Task: estimate the hybrid DFT (HSE06) result for Mn2Fe4Al3Sn3 [No. 44].
Answer: density of states N(E) averaged over approximately EF ± 0.4 eV 0.360 states/eV per atom, degree of spin polarisation around EF -30.12 %, highest spin magnetic moment among all atomic sites 3.724 μB and E_mix (ref. MnFe2Sn3 and MnFe2Al3, both Cmmm) 18.49 meV/atom

Task: estimate the optB86b-vdW result for Hf2TaVS4Se4 [C2/m].
Answer: density of states N(E) averaged over approximately EF ± 0.4 eV 0.400 states/eV per atom, degree of spin polarisation around EF 57.94 % and highest spin magnetic moment among all atomic sites 1.602 μB

Q: What does DFT-PBEsol give for BaCdGa3 [F222]?
A: The density of states N(E) averaged over approximately EF ± 0.4 eV is 0.355 states/eV per atom and the maximum zone-centre vibrational frequency of the computational cell is 205.5 cm-1.

Task: estimate the HSE12 result for CoGe2 [No. 140].
Answer: density of states N(E) averaged over approximately EF ± 0.4 eV 0.237 states/eV per atom

Q: What does HSE06+D3(BJ) give for NbSn3S8 [P-3m1] (at 0.5 GPa)?
A: The density of states N(E) averaged over approximately EF ± 0.4 eV is 0.254 states/eV per atom.

Task: estimate the BEEF-vdW result for Ca2Fe4B4ON [No. 65].
Answer: density of states N(E) averaged over approximately EF ± 0.4 eV 0.435 states/eV per atom, degree of spin polarisation around EF -41.81 % and highest spin magnetic moment among all atomic sites 1.431 μB

Task: estimate the DFT (r2SCAN) result for Ti4Bi2Sb5As [No. 38] ((010)-plane biaxial strain: +2.4%).
Answer: density of states N(E) averaged over approximately EF ± 0.4 eV 0.416 states/eV per atom, strain-induced change in total energy 13.61 meV/atom and half-trace of the in-plane stress tensor (compression negative) 3.962 GPa

Task: estimate the DFT (r2SCAN) result for VMoWS4 [No. 8] (remark: not the ground state).
Answer: density of states N(E) averaged over approximately EF ± 0.4 eV 0.348 states/eV per atom, degree of spin polarisation around EF 26.74 %, maximum zone-centre vibrational frequency of the computational cell 415.0 cm-1, highest spin magnetic moment among all atomic sites 2.272 μB and E_mix (ref. VMo2S4 and VW2S4, both C2/m) -3.109 meV/atom

Task: estimate the optB88-vdW result for LaRh2NiB [No. 123].
Answer: density of states N(E) averaged over approximately EF ± 0.4 eV 0.268 states/eV per atom

Q: What does DFT (LDA) give for CrBiO4 [No. 15]?
A: The density of states N(E) averaged over approximately EF ± 0.4 eV is 0.361 states/eV per atom, the degree of spin polarisation around EF is 77.43 % and the highest spin magnetic moment among all atomic sites is 0.964 μB.

Q: What does HSE12s give for Y3Zn2In [No. 123]?
A: The density of states N(E) averaged over approximately EF ± 0.4 eV is 0.588 states/eV per atom.

Task: estimate the r²SCAN+SOC result for SrCa3Pt6Cu2 [No. 160].
Answer: density of states N(E) averaged over approximately EF ± 0.4 eV 0.472 states/eV per atom

Q: What does optB88-vdW give for Y3SnC [No. 221]?
A: The density of states N(E) averaged over approximately EF ± 0.4 eV is 0.423 states/eV per atom.

Q: What does DFT (r2SCAN) give for Zr2Pt2S2Te5Se [No. 8]?
A: The density of states N(E) averaged over approximately EF ± 0.4 eV is 0.234 states/eV per atom.

Q: What does HSE12s give for Fe8CoNi3 [No. 12]?
A: The density of states N(E) averaged over approximately EF ± 0.4 eV is 0.239 states/eV per atom, the degree of spin polarisation around EF is -8.12 % and the highest spin magnetic moment among all atomic sites is 3.496 μB.

Q: What does DFT (LDA) give for Nb5Mo [No. 65]?
A: The density of states N(E) averaged over approximately EF ± 0.4 eV is 1.225 states/eV per atom.

Task: estimate the DFT (LDA) result for HfAuAgZn [No. 44].
Answer: density of states N(E) averaged over approximately EF ± 0.4 eV 0.389 states/eV per atom

Task: estimate the SCAN+rVV10 result for Mg2CdTi3Ru3Ir3 [No. 44].
Answer: density of states N(E) averaged over approximately EF ± 0.4 eV 0.699 states/eV per atom

Q: What does DFT-PBEsol give for Ba2La2AsP [No. 74]?
A: The density of states N(E) averaged over approximately EF ± 0.4 eV is 1.029 states/eV per atom.

Q: What does MS-PBEl give for Pt9CdIn2 [P-3m1]?
A: The density of states N(E) averaged over approximately EF ± 0.4 eV is 0.698 states/eV per atom and the E_mix (ref. Pt3In and Pt3Cd, both Pm-3m) is -1.154 meV/atom.

Q: What does hybrid DFT (HSE06) give for BaTiMnAs2O [Pmmm]?
A: The density of states N(E) averaged over approximately EF ± 0.4 eV is 0.192 states/eV per atom, the degree of spin polarisation around EF is 11.28 % and the highest spin magnetic moment among all atomic sites is 4.065 μB.

In experiments on LaMn2Ge2 (ThCr2Si2-type tetragonal, I4/mmm), the ordered moment is 3.13 μB (for Mn, 28 K, powder neutron diffraction).
Q: What does DFT-PBEsol give for LaMn2Ge2 [No. 69]?
A: The density of states N(E) averaged over approximately EF ± 0.4 eV is 0.699 states/eV per atom, the degree of spin polarisation around EF is -23.56 % and the highest spin magnetic moment among all atomic sites is 2.018 μB.

Q: What does r²SCAN+D3(BJ)-ATM give for Ca3AuIn2 [No. 123]?
A: The density of states N(E) averaged over approximately EF ± 0.4 eV is 0.478 states/eV per atom.

Q: What does rVV10 give for ZrTi3S7Se [P3m1]?
A: The density of states N(E) averaged over approximately EF ± 0.4 eV is 0.313 states/eV per atom, the GH is 25.82 GPa, the Young's modulus E in the Hill approximation is 63.86 GPa, the elastic constant C11 is 131.6 GPa, the elastic constant C12 is 29.84 GPa and the elastic constant C13 is 12.39 GPa.